Simulation summary

| Formula | Space group | Case | Theory | Calculated band gap [eV] | measured |
|---|---|---|---|---|---|
| Ta$_2$IrCo$_5$ | Amm2 | -3.6% (010) biaxial strain, out-of-plane dimension fixed | GGA-PBE | 0.00 | - |
| InGaS2 | P-6m2 | on the lattice of InGaSe2 | HSE03 | 1.19 | - |
| InGaAl2O6 | Cm | - | HSE06@PBE | 3.86 | - |
| ZrTaSnSe$_6$ | P3m1 | +1% strain along [11$\bar{2}$0], no Poisson relaxation | r2SCAN+D3(BJ) | 0.00 | - |
| ordered In$_{0.25}$Sc$_{0.25}$Al$_{0.5}$N | P3m1 | at 3 GPa | HSE06 hybrid DFT | 2.73 | - |
| Mg$_2$Cd$_4$S$_3$Se$_3$ | P3m1 | - | HSE06@PBE | 1.86 | - |
| AuCu$_5$Sn$_6$ | P$\bar{3}$m1 | - | AM05 | 0.00 | - |
| Ga$_4$Al$_2$N$_5$Sb | P3m1 | - | r2SCAN meta-GGA | 0.00 | - |
| Cd6SeTe5 | P3m1 | - | GGA-PBEsol | 0.37 | - |
| SnWO5 | Pmm2 | - | HSE06@PBE | 2.12 | - |
| Ba$_2$ZrSnO$_6$ | P4/mmm | +2.4% (001) biaxial strain, out-of-plane dimension fixed | GGA-PBE | 1.66 | unstrained BaZr0.5Sn0.5O3 (alloy, Pm-3m): band gap 4.2 eV (UV-vis diffuse reflectance at room temperature) |
| HfSi5C3Ge3 | P3m1 | - | r2SCAN meta-GGA | 0.00 | - |
| YAl$_3$Ga$_2$N$_6$ | P3m1 | - | GGA-PBE | 0.63 | - |
| CsAgO | I4/mmm | initial symmetry I4/mmm | B3LYP | 3.18 | - |
| ordered Mg$_{0.5}$Cd$_{0.5}$Se | Fdd2 | - | GGA-PBEsol | 1.49 | - |
| CoAgAl$_2$ | P4/mmm | +2% [001] uniaxial strain | DFT-LDA | 0.00 | - |